1. BaFeN2 (space group C2/c): r²SCAN mean atomic volume 16 Å³ per atom
2. Zr2Co2Au (space group P4/mbm): r²SCAN mean atomic volume 16 Å³ per atom
3. SrYBr5 (space group P2_1/m): r2SCAN+rVV10 mean atomic volume 32 Å³ per atom
4. Y6Pd2In (space group Immm): r²SCAN mean atomic volume 27 Å³ per atom
5. Ba3Ga5 (space group P63/mmc): r²SCAN mean atomic volume 28 Å³ per atom
6. Rb6SrCl8 (space group Fm-3m): r2SCAN+rVV10 mean atomic volume 37 Å³ per atom
7. Li(N2H4)(BH4) (space group Cc): r2SCAN+rVV10 mean atomic volume 8 Å³ per atom [experiment: volume 8.55 Å³/atom (298 K, diffraction)]
8. NaAgMoCl6 (space group P-31c): r2SCAN+U mean atomic volume 24 Å³ per atom
9. Tl3TmSc2Te6 (space group C2/m): r2SCAN+rVV10 mean atomic volume 32 Å³ per atom
10. KGaGeS4 (space group P2_1): r2SCAN+rVV10 mean atomic volume 26 Å³ per atom
11. Th2Ru2Tl (space group Cmmm): r²SCAN mean atomic volume 24 Å³ per atom
12. Ta3Zn3C (space group Fd-3m): r²SCAN mean atomic volume 14 Å³ per atom
13. Ca3MnTa3N8 (space group R-3m): r²SCAN mean atomic volume 12 Å³ per atom
14. cubic rubidium borohydride (space group F-43m): r²SCAN mean atomic volume 14 Å³ per atom
15. Mg2Rh2In (space group Immm): r²SCAN mean atomic volume 18 Å³ per atom
16. Fe3Ni3Al2 (space group Pmmm): r²SCAN mean atomic volume 12 Å³ per atom
17. Sr2Gd2Ge2O (space group I4/mmm): r²SCAN mean atomic volume 26 Å³ per atom
18. Hf2V3Mo (space group R-3m): r²SCAN mean atomic volume 17 Å³ per atom
19. Y4SnTe3 (space group Cmmm): r2SCAN+rVV10 mean atomic volume 29 Å³ per atom
20. jarlite-type Na2Sr7Al6F34: r²SCAN mean atomic volume 13 Å³ per atom [experiment: volume 12.63 Å³/atom (diffraction)]
21. Y2GeSb (space group Cmcm): r2SCAN+rVV10 mean atomic volume 26 Å³ per atom
22. Na2Sr3NpS6 (space group C2/m): r2SCAN+rVV10 mean atomic volume 25 Å³ per atom
23. Zr3Ti3Sn2Si (space group P-62m): r²SCAN mean atomic volume 20 Å³ per atom
24. Cs2LiInBr6 (space group R-3m): r2SCAN+rVV10 mean atomic volume 32 Å³ per atom
25. Cu4ZnW5O20 (space group P1): r2SCAN+U mean atomic volume 11 Å³ per atom
26. SrIr4B4 (space group P42/n): r²SCAN mean atomic volume 13 Å³ per atom
27. KMnAs2O7 (space group P-1): r2SCAN+U mean atomic volume 14 Å³ per atom
28. CoPd4Al5 (space group P4/mmm): r²SCAN mean atomic volume 14 Å³ per atom
29. Au2RuCl6 (space group C2/c): r2SCAN+rVV10 mean atomic volume 24 Å³ per atom
30. Y7NBr12 (space group R-3): r2SCAN+rVV10 mean atomic volume 27 Å³ per atom
31. NiCu (space group P63/mmc): r²SCAN mean atomic volume 11 Å³ per atom
32. SrCuZn2Ga (space group Imm2): r²SCAN mean atomic volume 19 Å³ per atom